Simulation summary

Fe2SiO5 (I41/amd) by r2SCAN+U -> maximum atomic magnetic moment μ_max 4.02 μ_B, magnetic polarization J 0.00 T, energy gain of the FM state over the most stable alternative spin configuration -79 meV per magnetic atom
cesium iron chromium oxide CsFeCrO₄ (P6₃, hexagonal) by DFT (r2SCAN) -> maximum atomic magnetic moment μ_max 3.52 μ_B, magnetic polarization J 0.27 T
Cs₃NiO₂(O₂)₂ (C2, monoclinic) by r2SCAN+U -> maximum atomic magnetic moment μ_max 0.77 μ_B, magnetic polarization J 0.00 T, energy gain of the FM state over the most stable alternative spin configuration -3 meV per magnetic atom
cobalt hydride Co₄H (P6₃/mmc, hexagonal) by DFT (r2SCAN) -> maximum atomic magnetic moment μ_max 2.01 μ_B, magnetic polarization J 1.77 T, abs((N_↑ − N_↓)/(N_↑ + N_↓)) at E_F 71 %, energy gain of the FM state over the most stable alternative spin configuration 129 meV per magnetic atom
manganese hafnium fluoride MnHfF₆ (Fm3̄m, cubic) by r2SCAN+U+rVV10 -> maximum atomic magnetic moment μ_max 4.27 μ_B, magnetic polarization J 0.00 T, energy gain of the FM state over the most stable alternative spin configuration -1 meV per magnetic atom
KMnVO4 (R-3) by r2SCAN+U -> maximum atomic magnetic moment μ_max 4.16 μ_B, magnetic polarization J 0.00 T, energy gain of the FM state over the most stable alternative spin configuration -60 meV per magnetic atom
NbFeCoGe (F-43m) by DFT (r2SCAN) -> maximum atomic magnetic moment μ_max 1.23 μ_B, magnetic polarization J 0.45 T, abs((N_↑ − N_↓)/(N_↑ + N_↓)) at E_F 98 %, energy gain of the FM state over the most stable alternative spin configuration 25.1 meV per magnetic atom
silver ferrite (I4̄m2, tetragonal) by r2SCAN+U -> maximum atomic magnetic moment μ_max 3.71 μ_B, magnetic polarization J 0.00 T, energy gain of the FM state over the most stable alternative spin configuration -240.9 meV per magnetic atom
cesium gold antimonide CsAuSb (P6₃/mmc, hexagonal) by DFT (r2SCAN) -> maximum atomic magnetic moment μ_max 0.07 μ_B, magnetic polarization J 0.02 T, abs((N_↑ − N_↓)/(N_↑ + N_↓)) at E_F 25 %, energy gain of the FM state over the most stable alternative spin configuration 1 meV per magnetic atom
gallium vanadium fluoride GaVF₃ (R3m, rhombohedral) by r2SCAN+U -> maximum atomic magnetic moment μ_max 2.27 μ_B, magnetic polarization J 0.00 T, energy gain of the FM state over the most stable alternative spin configuration -17 meV per magnetic atom
CoICl (Pna2₁, orthorhombic) by r2SCAN+rVV10 -> maximum atomic magnetic moment μ_max 2.39 μ_B, magnetic polarization J 0.00 T, energy gain of the FM state over the most stable alternative spin configuration -41 meV per magnetic atom
magnesium nickel iron oxide Mg₂Ni₃FeO₈ (R3m, rhombohedral) by DFT (r2SCAN) (remark: the magnetic order is undecided) -> maximum atomic magnetic moment μ_max 3.56 μ_B, magnetic polarization J 0.17 T, energy gain of the FM state over the most stable alternative spin configuration -65 meV per magnetic atom
lithium copper zinc oxide Li₄CuZnO₄ (Pmm2, orthorhombic) by DFT (r2SCAN) -> maximum atomic magnetic moment μ_max 0.64 μ_B, magnetic polarization J 0.00 T, energy gain of the FM state over the most stable alternative spin configuration -3 meV per magnetic atom
Cr₄Si₂N₇ (P3̄m1, trigonal) by DFT (r2SCAN) -> maximum atomic magnetic moment μ_max 2.23 μ_B, magnetic polarization J 0.00 T, abs((N_↑ − N_↓)/(N_↑ + N_↓)) at E_F 0.0 %, energy gain of the FM state over the most stable alternative spin configuration -111 meV per magnetic atom
OsO3 (Fd-3m) by DFT (r2SCAN) -> maximum atomic magnetic moment μ_max 0.52 μ_B, magnetic polarization J 0.00 T, abs((N_↑ − N_↓)/(N_↑ + N_↓)) at E_F 0.0 %, energy gain of the FM state over the most stable alternative spin configuration -34 meV per magnetic atom
strontium vanadium iodide Sr₂VI₆ (R3̄, rhombohedral) by DFT (PBE) -> maximum atomic magnetic moment μ_max 2.65 μ_B, magnetic polarization J 0.08 T, energy gain of the FM state over the most stable alternative spin configuration 0.0 meV per magnetic atom
Ca₂FeO₃Br (I4mm, tetragonal) by r2SCAN+rVV10 -> maximum atomic magnetic moment μ_max 3.53 μ_B, magnetic polarization J 0.00 T, energy gain of the FM state over the most stable alternative spin configuration -301.6 meV per magnetic atom
KBaCo2O4 (I-4) by hybrid DFT (HSE06) -> maximum atomic magnetic moment μ_max 2.86 μ_B, magnetic polarization J 0.10 T
MnSbO₄ (I4₁md, tetragonal) by DFT-LDA -> maximum atomic magnetic moment μ_max 1.78 μ_B, magnetic polarization J 0.00 T, abs((N_↑ − N_↓)/(N_↑ + N_↓)) at E_F 0.0 %, energy gain of the FM state over the most stable alternative spin configuration -81 meV per magnetic atom
silver ruthenium tantalum oxide Ag₂RuTaO₆ (P2₁/c, monoclinic) by DFT (r2SCAN) -> maximum atomic magnetic moment μ_max 1.33 μ_B, magnetic polarization J 0.00 T, abs((N_↑ − N_↓)/(N_↑ + N_↓)) at E_F 0.0 %, energy gain of the FM state over the most stable alternative spin configuration -121.7 meV per magnetic atom
Np2Pu3Nb2O12 (C2/m) by DFT (r2SCAN) -> maximum atomic magnetic moment μ_max 4.26 μ_B, magnetic polarization J 0.10 T, abs((N_↑ − N_↓)/(N_↑ + N_↓)) at E_F 20 %, energy gain of the FM state over the most stable alternative spin configuration -7 meV per magnetic atom
Fe2TiSb (Fm-3m) by DFT (r2SCAN) -> maximum atomic magnetic moment μ_max 1.72 μ_B, magnetic polarization J 0.00 T, abs((N_↑ − N_↓)/(N_↑ + N_↓)) at E_F 0.0 %
iron niobium bromide FeNbBr₈ (Cmcm, orthorhombic) by r2SCAN+rVV10 -> maximum atomic magnetic moment μ_max 3.72 μ_B, magnetic polarization J 0.00 T, energy gain of the FM state over the most stable alternative spin configuration -16 meV per magnetic atom
Ca4MnO5 (Pmmn) by r2SCAN+U -> maximum atomic magnetic moment μ_max 4.28 μ_B, magnetic polarization J 0.00 T, energy gain of the FM state over the most stable alternative spin configuration -15 meV per magnetic atom
La11Co5Zn3 (Cm) by DFT (r2SCAN) -> maximum atomic magnetic moment μ_max 1.02 μ_B, magnetic polarization J 0.02 T, abs((N_↑ − N_↓)/(N_↑ + N_↓)) at E_F 3 %
HgMnTeO6 (P312) by r2SCAN+U -> maximum atomic magnetic moment μ_max 2.63 μ_B, magnetic polarization J 0.32 T, energy gain of the FM state over the most stable alternative spin configuration 1 meV per magnetic atom
ferrous hydroxide (P3̄m1, trigonal) by DFT (r2SCAN) -> maximum atomic magnetic moment μ_max 3.49 μ_B, magnetic polarization J 0.00 T, energy gain of the FM state over the most stable alternative spin configuration -1 meV per magnetic atom; vs measured: ordered moment 3.5 μB (for Fe, 10 K, neutron powder diffraction)
TcAl2 (I4/mmm) by DFT (r2SCAN) (remark: the magnetic order is undecided) -> maximum atomic magnetic moment μ_max 0.52 μ_B, magnetic polarization J 0.22 T, abs((N_↑ − N_↓)/(N_↑ + N_↓)) at E_F 50 %, energy gain of the FM state over the most stable alternative spin configuration 5 meV per magnetic atom
cubic BaFeO₃ by r2SCAN+U -> maximum atomic magnetic moment μ_max 3.60 μ_B, magnetic polarization J 0.75 T, abs((N_↑ − N_↓)/(N_↑ + N_↓)) at E_F 62 %, energy gain of the FM state over the most stable alternative spin configuration 30 meV per magnetic atom; vs measured: saturation moment per atom 0.7 μB (cubic perovskite, powder, in a saturating field, magnetisation)
osmium tetrachloride (Cmmm, orthorhombic) by r2SCAN+rVV10 -> maximum atomic magnetic moment μ_max 1.05 μ_B, magnetic polarization J 0.00 T, energy gain of the FM state over the most stable alternative spin configuration -13 meV per magnetic atom
lithium lanthanum rhodium oxide LiLa₄RhO₈ (Cmmm, orthorhombic) by DFT (r2SCAN) -> maximum atomic magnetic moment μ_max 1.05 μ_B, magnetic polarization J 0.00 T, energy gain of the FM state over the most stable alternative spin configuration -103 meV per magnetic atom
Ba2EuI5Br (P1) by DFT (PBE) -> maximum atomic magnetic moment μ_max 6.88 μ_B, magnetic polarization J 0.16 T, energy gain of the FM state over the most stable alternative spin configuration 0.0 meV per magnetic atom